Calculated properties

Within PET-OMat-S (machine-learned potential), Y₃LuNi₄Sb₄ (space group P-43m) is found to have a vt (polycrystal) of 2.811 km s⁻¹ and a Debye temperature derived from elastic moduli of 335.3 K. PdNiGe₂ (space group Pmn2₁) was studied in r2SCAN, where its near-Fermi-level density of states (DOS, window half-width ≈ 0.4 eV) equals 0.308 states/eV per atom. A sheet of WMo2S2Se4 (space group Cm) (1 layer) was studied in PBE+D3(BJ), where its CBM depth below vacuum equals 3.75 eV. The (100) surface of In3Ga2As5 (space group I-4m2) (6.4 Å film) was studied in PBE, where its CBM depth below vacuum equals 4.48 eV. Within PBE, the β-Ga₂O₃ (100) surface (space group C2/m) (slab thickness = 12.1 Å) is found to have an average distance from each atom to its closest neighbor of 1.888 Å, a slab thickness d between the centres of the outermost atoms of 10.21 Å and a shortest interatomic distance of 1.851 Å. S_Sb (next to 4 Ga) in In₂Ga₂PSb₃ (space group R3m) (with 16.7% sulfur) was studied in PBEsol, where its lattice parameter along the a axis equals 4.352 Å, its c-axis length equals 41.44 Å, its average distance from the dopant site to its 4 nearest neighbors equals 2.494 Å and its ΔV/V (per-atom volumes) equals -2.926 %. Neutral V_P (site 8 of 8) in GaAl₇P₈ (space group R3m) (48-site supercell) was studied in PBEsol, where its average outward breathing displacement of the defect's nearest neighbours equals -0.244 Å and its largest displacement of a host atom equals 0.410 Å. Al₃InP₂O₁₀ (space group P1) was studied in r2SCAN, where its mixing energy relative to In₂PO₅ and Al₂PO₅ in the P-1 structure equals -124.2 meV per atom. Within LDA, a freestanding sheet of SnGeSSe (space group P2₁/m) (thickness 1 layer) is found to have an ionization potential of 5.20 eV. the In₃AlGaP₅ (010) surface (space group Cm) (slab thickness = 4.0 Å) was studied in HSE06@PBE, where its calculated band gap Eg equals 2.55 eV. Within HSE06@PBE, a sheet of MoSeTe (space group P-3m1) (3 layers) is found to have a calculated band gap Eg of 0.89 eV. Within PBE+D3(BJ), a freestanding sheet of Sc₂Te₃ (space group R-3m) (thickness 1 layer) is found to have a hole effective mass (harmonic mean over directions) of 0.160 m_0. The (11-20) surface of Pb2CGe (space group R3m) (4.0 Å film) was studied in PBEsol, where its calculated band gap Eg equals 0.47 eV. In experiments on MgZn3O4 (alloy, P63mc), the band gap is 3.83 eV (film, optical absorption). the MgZn₃O₄ (100) surface (space group Imm2) (slab thickness = 6.9 Å) was studied in PBEsol, where its calculated band gap Eg equals 1.35 eV. Within PBEsol, the (111) surface of cubic SrF2 (space group Fm-3m) (10.0 Å film) is found to have an average distance from each atom to its closest neighbor of 2.482 Å, a slab thickness d between the centres of the outermost atoms of 8.280 Å and a shortest interatomic distance of 2.479 Å. Nb was studied in MS2, where its near-Fermi-level density of states (DOS, window half-width ≈ 0.2 eV) equals 1.487 states/eV per atom and its average vF equals 5.716 10⁵ m/s. Within rSCAN, a sheet of GeBiSbSe4 (space group R3m) (1 layer) (remark: doubtful: it includes the strain energy of another functional's geometry) is found to have an E_f of -0.26 eV per atom. Within HSEsol, the chalcopyrite CuGaSe₂ (110) surface (slab thickness = 6.0 Å) is found to have an ionization potential of 6.14 eV. A sheet of Mo2S3Se (space group P21/m) (2 layers) was studied in rev-vdW-DF2 (remark: doubtful), where its electron effective mass m* equals 0.63 m_0. Within PBE, Zn₂InAl₃O₈ (space group Cm) is found to have a mean separation ⟨d⟩ between aluminum and its 5 closest neighbors of 1.917 Å. Within PBE, SrGeTeS₆ (space group P312) is found to have a lattice parameter along the a axis of 6.331 Å, a c-axis length of 6.622 Å, a density ρ of 3.469 g/cc, an average distance from each atom to its closest neighbor of 2.483 Å and a shortest interatomic distance of 2.399 Å. Within PBEsol, the AuGaTe₂ (11-20) surface (space group P3m1) (slab thickness = 8.8 Å) is found to have an ionization potential of 4.94 eV. the TaNbC₂ (11-20) surface (space group P-6m2) (slab thickness = 5.5 Å) was studied in PBEsol, where its work function Φ equals 4.12 eV. When Al0.5In0.5N (alloy, wurtzite, P63mc) is measured, the optical gap is 2.56 eV (film, sputtered on sapphire, degenerate n-type 10^20-10^21 cm-3, Burstein-Moss shifted). the InAlN₂ (11-20) surface (space group P3m1) (slab thickness = 5.0 Å) was studied in PBE, where its calculated band gap Eg equals 0.76 eV.